Experiment gives HfTiO4 (orthorhombic, Pbcn) an optical gap of 3.42 eV (film, as deposited, indirect allowed transition, XPS Hf:Ti 0.48:0.52, optical absorption). At the GGA-PBEsol level, hafnium titanium oxide (HfTiO4) (space group No. 115) shows a calculated band gap of 2.36 eV.
According to HSE06@PBE, strontium silver indium oxide (Sr2AgInO4) (space group No. 123) has a calculated band gap of 2.43 eV.
When Mo2Se3Te (alloy, P63/mmc) is measured, the optical gap is 1.42 eV (1 layer, photoluminescence peak). At the HSE06@PBE level, Mo2Se3Te (space group P3m1) (-2.25% biaxial strain in the (0001) plane, other dimensions held) shows a calculated band gap of 1.01 eV.
According to LDA, potassium scandium silver oxide (KSc2AgO4) (space group No. 12) (-1.5% uniaxial strain along [100]) has a calculated band gap of 2.15 eV.
At the GGA-PBE level, cadmium mercury zinc sulfide (CdHgZn2S4) (space group No. 8) (-3% biaxial strain in the (100) plane) shows a calculated band gap of 0.80 eV.
At the LDA level, SnGe2Si (space group No. 8) (Cm order with 50% unlike pairs) (remark: doubtful: the gap is so narrow that the bands may be crossed or inverted) shows a calculated band gap of 0.12 eV.
According to GGA-PBE, scandium bismuth aluminum oxide (ScBi2AlO6) (space group No. 146) (+2% biaxial strain in the (0001) plane) has a calculated band gap of 2.93 eV.
According to PBE0@PBE, Na2HfMoO6 (space group R3) (+1.5% uniaxial strain along [1-100]) has a calculated band gap of 4.03 eV.
At the GGA-PBEsol level, barium calcium iron oxide (Ba2CaFeO4) (space group No. 47) shows a calculated band gap of 0.00 eV.
In the lab, unstrained HfS2 (P-3m1) shows a band gap of 1.96 eV (indirect). At the GW (G₀W₀@PBEsol) level, 1T-HfS2 (space group No. 164) (+2% uniaxial strain along [1-100], other dimensions held) shows a calculated band gap of 1.74 eV.
At the HSE06@PBE level, beta-Ge3N4 (+3% biaxial strain in the (0001) plane, other dimensions held) shows a calculated band gap of 2.38 eV.
According to AM05, LaLuTaNbO8 (space group No. 3) has a calculated band gap of 3.45 eV.